According to GW (G0W0 from PBE), low cristobalite (SiO$_2$) has a calculated VBM–CBM gap of 8.71 eV. Experiment gives SiO2 (amorphous, fused silica) a band gap of 9.0 eV (298 K). According to PBE+D3, orthorhombic CdSnO$_3$ (Pnma, #62) has a calculated VBM–CBM gap of 0.56 eV. Experiment gives it an optical gap of 3.0 eV (at an unstated temperature). According to DFT (PBE), rhombohedral YSc$_2$GaN$_4$ (R3m, #160) (ordering with R3m symmetry, 30% of pairs unlike) has a calculated VBM–CBM gap of 0.53 eV. At the HSE06@PBE level, trigonal CdZnSe$_2$ (P3m1, #156) shows a calculated VBM–CBM gap of 1.47 eV. In experiments on CdZnSe2 (alloy, F-43m), the band gap is 2.1 eV (experimental value quoted from Adachi's 2009 compilation). According to DFT (r2SCAN), Cs2CuAlCl6 (Fm-3m) has a calculated VBM–CBM gap of 1.16 eV. At the DFT (LDA) level, monoclinic CuSbBr$_2$I$_2$ (P2/m, #10) (under 1.5 GPa pressure) shows a calculated VBM–CBM gap of 0.18 eV. At the hybrid DFT (HSE06) level, CdBrI (P-4m2) (on the lattice of HgBrI) shows a calculated VBM–CBM gap of 2.92 eV. According to DFT (LDA), trigonal HfMo$_2$N$_3$ (P-3m1, #164) has a calculated VBM–CBM gap of 0.00 eV. According to DFT (PBE), tetragonal Ga$_3$PSb$_2$ (I-4m2, #119) (lattice fixed to that of Ga$_3$AsSb$_2$) has a calculated VBM–CBM gap of 0.00 eV. According to DFT (PBE), Al3P3N8 (P-6) has a calculated VBM–CBM gap of 0.16 eV. According to DFT (LDA), orthorhombic TiTa$_2$Si$_6$ (C222, #21) (-3% [010] uniaxial strain, lateral dimensions fixed) has a calculated VBM–CBM gap of 0.00 eV. At the GFN1-xTB (tight binding) level, trigonal B$_3$NAs$_2$ (P3m1, #156) shows a calculated VBM–CBM gap of 0.00 eV. At the hybrid DFT (HSE06) level, Mo2SSe3 (Pmn21) (-2.4% biaxial strain in the (001) plane, other dimensions held) shows a calculated VBM–CBM gap of 1.39 eV. According to DFT (PBEsol), tetragonal Fe$_3$Pt$_2$Co$_3$ (P-4m2, #115) (-1% (001) biaxial strain) has a calculated VBM–CBM gap of 0.00 eV. According to DFT (r2SCAN), hexagonal Ca$_2$H$_3$PO$_6$ (P-62m, #189) has a calculated VBM–CBM gap of 2.06 eV. At the DFT (PBEsol) level, monoclinic Mg$_2$SnGeN$_4$ (Pc, #7) (+2% biaxial strain in (001), no Poisson relaxation) shows a calculated VBM–CBM gap of 1.62 eV. According to HSE06@PBE, NaCl-type AgCl (+2% (001) biaxial strain) has a calculated VBM–CBM gap of 2.20 eV. As measured, unstrained AgCl (Fm-3m) has a band gap of 3.2 eV (298 K). At the hybrid DFT (HSE06) level, monoclinic Ga$_4$P$_2$AsSb (Cm, #8) shows a calculated VBM–CBM gap of 1.08 eV. At the HSE06@PBE level, 2H-SiC (P63mc) (-1.5% biaxial strain in the (0001) plane) shows a calculated VBM–CBM gap of 3.00 eV. In the lab, unstrained SiC (2H, P63mc) shows a band gap of 3.2 eV. At the HSE06@PBE level, rhombohedral barium hexafluorostannate (No. 148) (+0.75% biaxial strain in the (0001) plane) shows a calculated VBM–CBM gap of 7.71 eV. According to GW (G0W0 from PBE), monoclinic BiSb$_3$Se$_2$Te$_4$ (Pm, #6) (remark: doubtful: the step to a band edge, which was taken from another method's bands, may not hold here) has a calculated VBM–CBM gap of 0.00 eV. According to PW91, rhombohedral Ni$_4$AgCuSn$_2$ (R-3m, #166) has a calculated VBM–CBM gap of 0.00 eV. At the DFT (PBEsol) level, cubic ThRh$_2$ (Fd-3m, #227) shows a calculated VBM–CBM gap of 0.00 eV. According to HSE06+D3(BJ), SnGe2SiO8 (Imm2) (+3% biaxial strain in the (100) plane) has a calculated VBM–CBM gap of 3.01 eV. At the GW (G0W0 from PBE) level, CuPt-ordered GaAlAs2 (R3m) (+1.5% uniaxial strain along [0001]) shows a calculated VBM–CBM gap of 1.64 eV. At the DFT (PBEsol) level, orthorhombic LaFe$_2$AsN (Cmcm, #63) (+2% biaxial strain in (100), no Poisson relaxation) shows a calculated VBM–CBM gap of 0.00 eV. At the HSE06@PBE level, monoclinic Ge$_3$SiO$_8$ (C2, #5) shows a calculated VBM–CBM gap of 5.77 eV. At the DFT (PBE) level, monoclinic In$_2$GaAl$_3$N$_6$ (Cm, #8) shows a calculated VBM–CBM gap of 1.58 eV. According to hybrid DFT (HSE06), a nanosheet of Y$_2$Se$_2$Te has a calculated VBM–CBM gap of 1.59 eV. At the HSE06@PBE level, cubic In$_3$GaP$_4$ (P-43m, #215) shows a calculated VBM–CBM gap of 1.29 eV. When In0.75Ga0.25P (P63mc) is measured, the band gap is 1.6 eV (nanostructure, 10 K, photoluminescence assigned to band-to-band emission). At the DFT (LDA) level, ZrGeO4 (R-3m) shows a calculated VBM–CBM gap of 4.48 eV. According to DFT (PBEsol), tetragonal Pb$_2$SeTe (P4mm, #99) (+1% uniaxial deformation along [001]) has a calculated VBM–CBM gap of 0.45 eV. Measurements on unstrained PbSe0.5Te0.5 (alloy, Fm-3m) find a band gap of 0.3 eV (300 K, optical gap).